DFT results

Ru (Fm-3m), (110) surface, 16.0 Å film / SevenNet-l3i5 (machine-learned potential) / surface energy σ: 3.12 J/m2
CoGa3 (100) (P4_2/mnm, no. 136), 12.4 Å thin film / MS2 (remark: doubtful: it includes the strain energy of another functional's geometry) / surface energy σ: 1.86 J/m2
Yb4Rh7Sb6 (Im-3m, no. 229), substitutional Pb impurity at the Sb site (Pb_Sb), 1 out of 24 / r²SCAN+rVV10 / average DOS within approximately ±0.4 eV of the Fermi level: 3.638 states/eV per atom
Ag4TiSiTe6 (Cm, no. 8) / r2SCAN meta-GGA / enthalpy of mixing ΔH_mix from the Cmc21 end members Ag2TiTe3 and Ag2SiTe3: -2.023 meV atom⁻¹
HfCoNiIn (110) (F-43m, no. 216), 8.7 Å thin film / HSE06 hybrid DFT (remark: doubtful: it includes the strain energy of another functional's geometry) / surface energy σ: 2.03 J/m2
CrN (I4/mmm, no. 139), substitutional Co impurity at the Cr site (Co_Cr), 1 out of 16 / HSE06 hybrid DFT / average DOS within approximately ±0.4 eV of the Fermi level: 0.002 states/eV per atom / M_tot per cell: 3 μB / max. atomic spin moment ms: 2.547 μB
KZnP (11-20) (P-6m2, no. 187), 6.0 Å thin film / DFT-LDA / theoretical direct band gap: 1.034 eV
TiTa5Pt2 (P-4m2, no. 115) / HSE06 hybrid DFT / bulk elastic modulus: 235 GPa
TiSn2O6 (P4_2/mnm, no. 136), substitutional N impurity at the O site (N_O) (site 2 of 2), 1 out of 24 / r2SCAN meta-GGA / M_tot per cell: 1 μB / max. atomic spin moment ms: 0.755 μB
CaPd2Ga3 (P6/mmm, no. 191), neutral Pd monovacancy (V_Pd), 36-atom cell, chemical potentials of the pure elements / SevenNet-l3i5 (machine-learned potential) / ΔEf: 1.28 eV
Zr5Ru (110) (P4/mmm, no. 123), 6.9 Å thin film / PET-OMAD-S (machine-learned potential) / surface energy σ: 1.56 J/m2
MnSnSe4 (C2/m, no. 12) / BEEF-vdW / average DOS within approximately ±0.4 eV of the Fermi level: 0.331 states/eV per atom / spin polarisation in the vicinity of the Fermi level: 8.03 % / max. atomic spin moment ms: 3.097 μB
Cd4Hg2Se3Te3 (Pm, no. 6), neutral Cd monovacancy (V_Cd) (next to 1 Se and 3 Te), 24-atom cell, chemical potentials of the pure elements / HSE06 hybrid DFT (remark: doubtful: it includes the strain energy of another functional's geometry) / ΔEf: 3.19 eV
SrTaNO2 (Ima2) / SOGGA11-X / theoretical band gap Eg: 3.50 eV; vs experimental value: SrTaNO2 (tetragonal perovskite, I4/mcm): band gap = 2.1 eV (powder, diffuse reflectance)
ZrSe2 (R-3m, no. 166), atomically thin sheet, 2 monolayers / r²SCAN+D3(BJ) (remark: doubtful) / conduction-band effective mass: 0.39 mₑ
Sc5Al3N8 (Pmmm, no. 47), substitutional C impurity at the N site (C_N) (site 5 of 5), C doping level: 12.5% / r2SCAN meta-GGA / theoretical electronic gap between occupied and empty levels: 0.000 eV